Crystal, Symmetry, Case, Method, Remark, Result, observed
RbVCl6, C2/m, -, rSCAN, -, electron band mass 2.28 m_0, -
KRbSn2O3, R-3m, -, HSE06, -, density 4.308 g/cm³; mean NN distance 2.329 Å; lattice constant a 6.110 Å; c-axis lattice parameter 14.66 Å; mean distance d_avg of the 6 nearest atoms from the K site 3.014 Å, -
Sr2Mn4Si3Ge, Amm2, -, r²SCAN, "doubtful: the cells may be in different spin or electronic states, so their differences needn't come from the stated change", electronic DOS in a window of about ±0.2 eV centered on the Fermi energy 0.353 states/eV per atom; spin polarization ratio near the Fermi energy 13.41 %; largest local spin magnetic moment μ_spin 3.944 μ_B, -
TiNbRu2Co2, Imm2, +2.25% biaxial strain in the (010) plane, HSE12s, -, theoretical energy gap 0.00 eV, -
Nb3Ta5, P4/mmm, on the lattice of V3Ta5, r2SCAN-L, -, electronic DOS in a window of about ±0.2 eV centered on the Fermi energy 1.255 states/eV per atom, -
RuPtAl2, P4/mmm, -, PBEsol, -, heat of formation -0.93 eV per atom, -
LaAlSi2, P-3m1, -, HSE06, -, volume per atom 21.5 Å3/atom, volume 21.80 Å³/atom (diffraction)
La3Pd4Cd4, Immm, -, optB88-vdW, -, electronic DOS in a window of about ±0.4 eV centered on the Fermi energy 0.590 states/eV per atom, -
O, C2/m, at 3 GPa, r2SCAN+D3(BJ), -, lattice constant a 7.914 Å; b-axis lattice constant 5.705 Å; c-axis lattice parameter 3.934 Å; density 2.636 g/cm³; mean NN distance 1.220 Å; shortest O nearest-neighbour distance 1.219 Å, "O2 (solid, Pm-3n) at ambient pressure: density 1.359 g/cm³ (54.36 K, solid at melting point)"
Sn6H16O4P2, P-1, -0.75% biaxial strain in the (100) plane, r2SCAN+D3(BJ), -, theoretical energy gap 2.86 eV, -
WS2, -, sheet, PBEsol, -, ionization energy 5.74 eV, -
LiZnIn2, R-3m, -, r²SCAN, -, density 6.033 g/cm³; mean NN distance 2.939 Å; lattice constant a 3.239 Å; c-axis lattice parameter 27.45 Å; mean distance d_avg of the 12 nearest atoms from the Li site 3.112 Å, -
Au5Zn4Ge, P4/mmm, at 4 GPa, LDA, -, electronic DOS in a window of about ±0.2 eV centered on the Fermi energy 0.220 states/eV per atom, -
Ta2W5, C2/m, +1% biaxial strain in the (001) plane, CHGNet 0.3.0 (machine-learned potential), -, volume per atom 16.7 Å3/atom, -
BeCu3S4, P-43m, -, r²SCAN, -, lattice constant a 5.091 Å; density 4.126 g/cm³; mean NN distance 2.147 Å, -
CrAs3Se6S2, C2/m, -, r2SCAN+rVV10, -, heat of formation -0.22 eV per atom, -
TiTeSe2, Pm, +3.6% uniaxial strain along [100], HSE12s, "doubtful: the average over energy may be far from the value at the Fermi level itself, and can even change the other way", electronic DOS in a window of about ±0.2 eV centered on the Fermi energy 0.107 states/eV per atom, -
NiGeO2, P1, at 2 GPa, PBEsol, -, volume per atom 10.5 Å3/atom, -
YScTe4, C2/c, -, r²SCAN, -, heat of formation -1.25 eV per atom, -
PdMn, P4/mmm, -, PBEsol, -, volume per atom 13.9 Å3/atom, volume 14.84 Å³/atom (diffraction)
Zn3STe2, P3m1, -, AK13, -, electron band mass 0.28 m_0, -
Mg2Gd3Cd, Cmmm, -, PBEsol, -, electronic DOS in a window of about ±0.2 eV centered on the Fermi energy 1.152 states/eV per atom; spin polarization ratio near the Fermi energy -7.17 %; largest local spin magnetic moment μ_spin 6.965 μ_B, -
Sr2TiPbO6, R3, on the lattice of Sr2ZrPbO6, HLE17, doubtful, hole effective mass m_h* harmonically averaged over directions 2.813 m_0, -
Hf2Cu2PbSiAs2, P-4m2, on the lattice of Hf2Cu2GeSiAs2, PET-OMat-S (machine-learned potential), -, elastic stiffness coefficient c44 56.20 GPa; VRH Poisson's ratio 0.319; v_L (polycrystal) 4.757 km/s; polycrystalline shear wave velocity 2.452 km/s; Θ_D (elastic) 322.4 K, -